Computed values

formula & symmetry & case & observed & theory & remark & result \\
\hline
Gd2Mn2O7 & C2/m & -3.6% [100] uniaxial strain, lateral dimensions fixed & - & DFT-HSE06 & - & maximum local spin moment 6.863 Bohr magnetons \\
Ru4Ga & I4/m & - & - & optB88-vdW & doubtful: it includes the strain energy of another functional's geometry & ΔHf 0.05 eV/atom \\
NiAs-type titanium(II) sulfide & - & - & formation enthalpy -65 kcal/mol (298 K) & DFT-PBEsol & - & ΔHf -1.61 eV/atom \\
Au2Sn3Pb & P42/mcm & - & - & DFT-PBEsol & - & highest Γ-point phonon frequency of the simulation cell 147.6 cm-1; total energy with respect to the Pn-3m-ordered phase -8.733 meV per atom \\
YAsS & Pnma & - & - & PET-OMAD-S (machine-learned potential) & - & modulus of rigidity (Hill average) 58.07 GPa; E_Hill 141.8 GPa; Poisson's ratio (Hill) 0.221; longitudinal wave speed cL in a polycrystal 5.479 km/s; vt (polycrystal) 3.278 km/s; elastic Debye temperature θD 397.4 K \\
UFeSn & P-62m & - & - & DFT-PBEsol & doubtful & ΔHf -0.05 eV/atom \\
MgHg3S2Se2 & R-3m & in the unit cell of MgPb3S2Se2 & - & DFT-HSE06 & - & calculated band-gap energy 0.00 eV \\
MoFeGa & Imm2 & spin-parallel state & - & DFT-HSE06 & doubtful: it relaxed to a cell whose proportions differ from the given one's by over 8% & total magnetic moment per atom 0.87 μ_B/atom \\
lanthanum zirconate & Fd-3m & ε_biax = +2.4% in the (111) plane & unstrained La2Zr2O7 (Fd-3m): volume 14.35 Å³/atom (diffraction) & r²SCAN+SOC & - & volume per atom 14.8 Å3/atom \\
Nb2Se & P4/nmm & +1% biaxial strain in the (001) plane & - & DFT (LDA) & - & DOS near EF (about ±0.2 eV) 0.638 states/eV per atom \\
YFe2CoC & P4/mmm & - & - & DFT-PBEsol & doubtful: the cell is unstable against strain in DFT & C44 83.12 GPa; Poisson's ratio (Hill) 0.296; longitudinal wave speed cL in a polycrystal 6.342 km/s; vt (polycrystal) 3.414 km/s; elastic Debye temperature θD 501.1 K \\
Mg3CoO4 & Cmmm & - & - & DFT-r2SCAN & - & volume per atom 9.4 Å3/atom \\